{"compound": "rock-salt NaCl", "system": "at the r2SCAN geometry", "method": "r2SCAN with independent particles and G0W0's gap", "ε_inf": 2.28, "measured": "electronic permittivity 2.25 (cubic)"}
{"compound": "Ruddlesden-Popper distrontium titanate", "method": "B3LYP", "ε_inf": 4.24, "measured": "electronic permittivity 4.5 (powder, infrared reflectivity fit)"}
{"compound": "herzenbergite (stannous sulfide)", "method": "r2SCAN0", "ε_inf": 9.39, "measured": "electronic permittivity 19 (single crystal, along b, 300 K, oscillator fit to polarised far-infrared reflectivity)"}
{"compound": "BaSm2Ti4O12", "space_group": "Pm", "system": "after r2SCAN+rVV10 structural relaxation", "method": "r²SCAN", "ε_inf": 5.53}
{"compound": "Cr2O3", "space_group": "R-3c", "system": "on the r2SCAN+U structure", "method": "r2SCAN+U with independent particles and r2SCAN+U's gap", "ε_inf": 5.98, "measured": "electronic permittivity 6.5 (square of refractive index)"}
{"compound": "monocalcium gallate", "space_group": "Pna2_1", "system": "after r2SCAN+rVV10 structural relaxation", "method": "r²SCAN", "ε_inf": 3.31}
{"compound": "columbite magnesium metaniobate", "method": "HSEsol", "ε_inf": 4.31}
{"compound": "catangasite (calcium tantalum gallium silicate)", "method": "r²SCAN", "ε_inf": 3.27}
{"compound": "lawrencite (FeCl2)", "space_group": "R-3m", "method": "PBEsol+U", "remark": "on the crystal relaxed again in that", "ε_inf": 3.43}
{"compound": "K2Mo3O10", "space_group": "C2/c", "method": "HSE06+D3", "ε_inf": 3.05}
{"compound": "magnesium gallium sulfide", "space_group": "C2/c", "method": "HSE06+D3", "ε_inf": 5.15}
{"compound": "cubic nickelous oxide", "system": "after r2SCAN+rVV10 structural relaxation", "method": "HSE", "remark": "on the structure from r²SCAN+rVV10", "ε_inf": 5.12, "measured": "electronic permittivity 5.4"}
{"compound": "gadolinium orthoaluminate perovskite", "space_group": "Pnma", "system": "r2SCAN+D3 geometry", "method": "HSE", "remark": "on the structure from r²SCAN+D3", "ε_inf": 3.93}
{"compound": "chalcopyrite zinc tin diphosphide", "space_group": "I-42d", "system": "at the r2SCAN geometry", "method": "r2SCAN with spin-orbit coupling", "remark": "by independent particles and with the shift to HSE06's gap", "ε_inf": 9.89, "measured": "electronic permittivity 8.08 (chalcopyrite, 300 K)"}
{"compound": "CaSnSiO5", "space_group": "C2/c", "method": "HSE06+D3", "ε_inf": 3.10}
{"compound": "NH6AsO4", "space_group": "I-42d", "method": "PBE0", "ε_inf": 2.33}